First-principles data

compound	symmetry	case	functional	remark	result	lab value
orthorhombic AgSbO₃	Cmce	-	SCAN	-	calculated minimum vertical gap between the valence and conduction bands 0.63 eV; calculated energy gap including spin-orbit interaction 0.59 eV	AgSbO3 (Fd-3m): optical gap = 2.3 eV (at room temperature, by spectroscopic ellipsometry, on a polished pressed pellet); AgSbO3 (phase not stated): band gap = 2.58 eV
ScAl7N8	Cm	-	r²SCAN+rVV10	-	volume 11 Å³ per atom	-
cubic Lu₃InO₆	Ia3̄	-	r²SCAN	-	magnetic moment 0.0 μB/atom	-
orthorhombic La₂HfO₅	Pnma	-	HSE06	-	calculated minimum vertical gap between the valence and conduction bands 5.63 eV; crystal density 6.82 g/cm^3; energy above the convex hull of competing phases 25 meV per atom	-
(101̄4)-oriented rhombohedral Ca₃Ge₂S₂ surface	R3̄m	-	r²SCAN	may be polar	surface energy σ 0.7 J/m^2	-
cubic Zr₂₇C₂₆	Fm3̄m	-	r²SCAN	-	crystal density 6.52 g/cm^3; energy above the convex hull of competing phases -1 meV per atom; cohesive energy per atom 7.63 eV atom⁻¹; DOS at E_F 0.16 per eV per atom	-
triclinic TeSe₃O	P1	-	HSE06	-	smallest HSE06 direct gap between the first and second conduction bands near the band edge (up to 5 eV) 0.24 eV	-
GeO2	I4/m	-	r²SCAN	-	volume 11 Å³ per atom	GeO2 (P42/mnm): volume = 9.26 Å³/atom (diffraction)
orthorhombic CaPtIn₄	Cmcm	-	r²SCAN	-	crystal density 8.14 g/cm^3; energy above the convex hull of competing phases 7 meV per atom; cohesive energy per atom 3.49 eV atom⁻¹; DOS at E_F 0.30 per eV per atom	-
hexagonal perovskite Ba₅Ta₄O₁₅	-	-	r²SCAN	-	crystal density 7.94 g/cm^3; energy above the convex hull of competing phases -41 meV per atom; cohesive energy per atom 6.84 eV atom⁻¹	-
rhombohedral Ca₃Ta₄O₁₃	R3m	-	HSE06	-	calculated minimum vertical gap between the valence and conduction bands 4.71 eV; crystal density 6.15 g/cm^3; energy above the convex hull of competing phases 120 meV per atom	-
MgInAlAs2Te	P63mc	-	r²SCAN+rVV10	-	volume 28 Å³ per atom	-
rhombohedral Sr₂IrBe	R3m	-	r²SCAN	-	average energy of a set of vacancies 1.50 eV	-
(101̄2)-oriented hexagonal KNbTe₂ surface	P6₃/mmc	-	r²SCAN	-	surface energy σ 0.4 J/m^2	-
CoThO3	Pnma	-	r²SCAN+U	-	volume 12 Å³ per atom	-
chalcopyrite CuBS₂	-	hydrogen interstitial	r²SCAN+rVV10, against HSE06's band edges	-	E_C − E_D 1.61 eV; acceptor ionization energy 1.13 eV; distance of the deepest charge transition level from the closer band edge 1.13 eV	-
tetragonal BaO₂	I4/mmm	-	r²SCAN	-	crystal density 5.65 g/cm^3; energy above the convex hull of competing phases -208 meV per atom; cohesive energy per atom 4.66 eV atom⁻¹	density = 5.43 g/cm³ (tetragonal)
orthorhombic Ca₂Ti₅O₉	Pmm2	-	r²SCAN+U	-	incompressibility 153 GPa	-
triclinic RbCuSc₂Zr₂F₁₆	P1̄	-	HSE06	-	magnetic moment 0.0 μB/atom	-
CoPd2Pt2	R-3m	-	r²SCAN	-	magnetic moment 0.7 μB/atom	-
purple plague (AuAl₂)	-	-	GGA-PBEsol	-	crystal density 7.70 g/cm^3; energy above the convex hull of competing phases -151 meV per atom; DOS at E_F 0.30 per eV per atom	density = 7.5 g/cm³ (C1)
hexagonal NaScMg₂Hf₂	P6̄m2	-	r²SCAN+rVV10	the magnetic order is undecided	magnetic moment 0.1 μB/atom	-
orthorhombic GaAlO₃	Pna2₁	-	G0W0 with spin-orbit coupling	-	calculated electronic band gap 6.5 eV	GaAlO3 (alloy, R-3c): band gap = 6.45 eV (film, XPS energy-loss onset)
(0001)-oriented hexagonal TiMo₂In₂C₂ surface	P6₃/mmc	-	the study of adsorption in HSE06 (starting from r²SCAN's structures)	-	DFT-HSE06 adsorption energy of atomic hydrogen 0.00 eV	-